First-principles data

| Crystal | Space group | System | Method | Remark | Result | measured |
|---|---|---|---|---|---|---|
| cesium magnesium arsenide CsMgAs | P4/nmm, #129 | - | r²SCAN | - | lattice parameter a 4.634 Å; length of lattice vector c 8.697 Å; D_calc 4.127 g cm⁻³; average nearest-neighbor distance ⟨d_NN⟩ 3.040 Å | - |
| BaZn2 | P6/mmm | - | vdW-DF3-opt2 | - | average DOS within approximately ±0.4 eV of the Fermi level 0.862 states/eV per atom | - |
| GeSi2 | Imma, #74 | uniaxial strain ε = -1% along [010] | PET-OMat-S (machine-learned potential) | - | V/N 21.3 Å³ per atom | - |
| rock-salt SnTe | - | uniaxial strain ε = +3% along [110] | GGA-PBEsol | - | theoretical energy band gap 0.00 eV | unstrained SnTe (rock-salt, Fm-3m): band gap = 0.3 eV (0 K, direct) |
| B2 TiCo | - | under biaxial strain of +3% in the (110) plane | LDA | doubtful | E_strain 14.62 meV per atom; mean in-plane normal stress in the tension-positive convention 6.347 GPa | - |
| PdIn | Pm-3m | +2.25% uniaxial strain along [111] | GGA-PBEsol | - | lowest q = 0 optical phonon frequency ν_opt (minus sign if imaginary) 125.2 1/cm | - |
| La-Pd-Zn-Ga compound LaPdZnGa2 | I-4m2, #119 | - | HSE12+SOC | - | theoretical energy band gap 0.00 eV | - |
| Ta-Rh-Pt compound TaRhPt2 | P4/mmm, #123 | - | SCAN | - | average DOS within approximately ±0.2 eV of the Fermi level 0.249 states/eV per atom; ⟨v_F⟩ 3.767 10⁵ m/s | - |
| KTlSeS | Ima2, #46 | uniaxially strained by +2.25% along [010], zero transverse strain | HSE06 | - | theoretical minimum direct band gap 2.124 eV | - |
| Cs2MgI2Cl2 | I4/mmm, #139 | - | r²SCAN | - | ΔE_f -2.00 eV per atom | - |
| Ga2Al3As3Sb2 | Imm2 | -1.5% biaxial strain in the (001) plane | MACE-MPA-0+D3(BJ) (machine-learned potential) | without LO-TO splitting | ω_max(Γ) 348 1/cm | - |
| Ta-Au compound TaAu | P4/nmm, #129 | with the lattice vectors of TaPt | HSE06 | - | theoretical energy band gap 0.00 eV | - |
| strontium lead oxide Sr2PbO4 | Pbam, #55 | - | HSE06 | - | ΔE_f -2.05 eV per atom | formation enthalpy = -1565 kJ/mol, or -2.317 eV/atom (powder, 298.15 K, isoperibol solution calorimetry in 6M HCl) |
| Cd3Hg2S5 | I-4m2 | - | r²SCAN | - | V/N 25.6 Å³ per atom | - |
| Zr-Mo-Zn compound ZrMoZn4 | F-43m, #216 | under biaxial strain of +1% in the (111) plane | HSE06 | - | lowest q = 0 optical phonon frequency ν_opt (minus sign if imaginary) 90.76 1/cm | - |
| GaAl2P2As | I-4m2, #119 | uniaxially strained by +4.5% along [110], zero transverse strain | GGA-PBEsol | - | E_strain 15.65 meV per atom; σ (uniaxial, tension positive) 5.287 GPa | - |
| Hf-Zr-Zn-Ga compound HfZrZnGa | I-4m2, #119 | - | PET-OMAD-S (machine-learned potential) | - | K_0 112 GPa | - |
| yttrium indium nitride Y2InN | P6_3/mmc, #194 | - | r²SCAN | - | average DOS within approximately ±0.2 eV of the Fermi level 0.520 states/eV per atom | - |
| SnPS3 | R-3, #148 | uniaxial strain ε = -3% along [11-20] | LDA | doubtful: the cells may differ in a second way, such as a distortion that only some of them made, so their differences needn't come from the stated change | lowest q = 0 optical phonon frequency ν_opt (minus sign if imaginary) 43.17 1/cm | - |
| Zn5Se3STe | Cm | +2% biaxial strain in the (001) plane | GGA-PBEsol | doubtful | average high-frequency dielectric constant 7.652; static refractive index n(0) averaged over directions 2.766 | - |
| Al-V-W compound AlVW | P3m1, #156 | - | r²SCAN | - | average DOS within approximately ±0.2 eV of the Fermi level 0.346 states/eV per atom; ⟨v_F⟩ 4.261 10⁵ m/s; directionally averaged bare plasma frequency 3.781 eV; in-plane Drude plasma frequency 4.026 eV; c-axis Drude plasma frequency 3.236 eV; ρ_0λ averaged over transport directions 18.14 10⁻¹⁶ Ω m² | - |
| ordered Rb0.5Na0.5NbO3 | Pm, #6 | - | MACE-MPA-0 (machine-learned potential) | - | VRH shear modulus G 49.81 GPa; E_Hill 123.4 GPa; polycrystalline Poisson's ratio ν (Hill average) 0.239; polycrystalline longitudinal elastic wave velocity v_l 5.602 km s⁻¹; shear sound speed (polycrystalline) 3.282 km s⁻¹; Debye temperature from elastic constants 449.4 K | - |
| Ti-Mg compound Ti3Mg5 | Pmmm, #47 | - | GGA-PBEsol | - | ΔE_f 0.19 eV per atom | - |
| Ca3MgO4 | Cmmm | -0.8% uniaxial strain along [001] | HSE06+BSE | - | n at 589 nm including e–h interaction 2.012 | - |
| Ti-Ag-Cu compound TiAgCu2 | I4/mmm, #139 | with the lattice vectors of TiRhCu2 | r²SCAN | - | ρλ figure of merit for c-axis transport 34.72 10⁻¹⁶ Ω m² | - |
| SbNS2Cl6 | Immm, #71 | under 2 GPa | HSE06+D3 | - | largest S–ligand distance in the first coordination shell 1.473 Å; dilatation ΔV/V -12.83 % | - |
| SnCd3Te4 | I-42m | - | r²SCAN | - | harmonic average of the effective mass of holes over crystal directions 0.631 m0 | - |
| Cr-Fe-Al compound Cr3FeAl4 | P4/mmm, #123 | - | LDA (VWN) | not the ground state | average DOS within approximately ±0.2 eV of the Fermi level 0.919 states/eV per atom; electron spin polarization in an energy window around E_F -13.34 %; largest on-site spin moment 2.385 μ_B | - |
| hafnium zirconium platinum selenide HfZrPtSe6 | Cm, #8 | - | TASK | - | electron effective mass m* 1.17 m0 | - |
| Nb-V-Al compound Nb3V3Al2 | I4mm, #107 | - | r²SCAN | - | ΔE_f -0.15 eV per atom | - |
| HfVW2 | Cmmm | - | r²SCAN | - | D_calc 15.18 g cm⁻³; average nearest-neighbor distance ⟨d_NN⟩ 2.636 Å; lattice parameter a 3.189 Å; lattice parameter b 4.639 Å; length of lattice vector c 8.833 Å; mean bond length between the Hf site and its 14 nearest neighbours 3.033 Å | - |
| Mg-Pd-Pt compound MgPd3Pt2 | P-3m1, #164 | - | EAM (force field) | - | V/N 16.0 Å³ per atom | - |